DFT results

Task: estimate the hybrid DFT (HSE06) result for K2HgBr4 [Fd-3m].
Answer: calculated bandgap energy 3.43 eV

Task: estimate the hybrid DFT (HSE06) result for tetragonal Tl4CuTe3 [I4/mcm].
Answer: calculated bandgap energy 0.00 eV

Q: What does HSEsol give for hexagonal LiBaSb [P63/mmc]?
A: The calculated bandgap energy is 1.15 eV.

Q: What does r2SCAN+rVV10 give for chalcopyrite ZnSnP2 [I-42d]?
A: The calculated bandgap energy is 1.28 eV.
Experimentally, it has a band gap of 1.66 eV (298 K, direct).

Task: estimate the hybrid DFT (HSE06) result for trigonal LaCrTeO6 [P-31c].
Answer: calculated bandgap energy 4.47 eV

Q: What does DFT (r2SCAN) give for monoclinic NiMn2Fe2Se5 [C2]?
A: The calculated bandgap energy is 0.00 eV.

Q: What does hybrid DFT (HSE06) give for AgBr [P-3m1]?
A: The calculated bandgap energy is 0.92 eV.
When AgBr (NaCl structure, Fm-3m) is measured, the band gap is 2.68 eV (indirect, at low temperature).

Task: estimate the hybrid DFT (HSE06) result for cubic NaF [Pm-3m].
Answer: calculated bandgap energy 8.33 eV
In experiments on NaF (Fm-3m), the band gap is 11.5 eV.

Task: estimate the hybrid DFT (HSE06) result for rhombohedral RbBaCl3 [R-3].
Answer: calculated bandgap energy 6.49 eV

Task: estimate the r2SCANh result for RbAuO2 [Cmcm].
Answer: calculated bandgap energy 2.92 eV

Task: estimate the r2SCAN+rVV10 result for TiOS [P4/nmm].
Answer: calculated bandgap energy 0.53 eV

Q: What does DFT (r2SCAN) give for hexagonal PbBe3O4 [P-62c]?
A: The calculated bandgap energy is 3.70 eV.

Q: What does hybrid DFT (HSE06) give for tetragonal BaCuTeF [P4/nmm]?
A: The calculated bandgap energy is 1.90 eV.
In the lab, it shows a band gap of 2.3 eV.

Task: estimate the hybrid DFT (HSE06) result for rhombohedral Li7N2F [R-3m].
Answer: calculated bandgap energy 2.88 eV

Task: estimate the r2SCAN+rVV10 result for monoclinic CsSnBr3 [P21/c].
Answer: calculated bandgap energy 2.50 eV

Task: estimate the DFT (r2SCAN) result for monoclinic Cs3LaF6 [P21/c].
Answer: calculated bandgap energy 6.74 eV